Cd₄Zn₃Te₇ (cadmium zinc telluride) (space group R3m) | Stillinger-Weber (force field) | min. optical phonon freq. at Γ (imag. as negative): 20.96 cm-1
K₂HgSnSe₄ (potassium mercury tin selenide) (space group I4̄2m), +3% biaxial strain parallel to (001) | DFT-HSE06 | unit-cell parameter a: 8.437 Å | c lattice constant: 7.024 Å | density: 4.738 g/cc | mean nearest-neighbour distance: 2.812 Å | minimum distance from Hg to its nearest neighbors: 2.730 Å | longest Hg–neighbour distance in the first coordination sphere: 2.730 Å; vs measured: unstrained K2HgSnSe4 (tetragonal): density = 5.256 g/cm³ (calculated from X-ray cell); unstrained K2HgSnSe4 (I-42m): a = 8.068, c = 6.95 Å (diffraction)
Ge2STe (space group Cm) | DFT-PBEsol (remark: without LO-TO splitting) | ω_max(Γ): 207 cm-1
Y₃Lu₃WO₁₂ (yttrium lutetium tungsten oxide) (space group R3) | PET-OMAD-S (machine-learned potential) | bulk modulus K: 135 GPa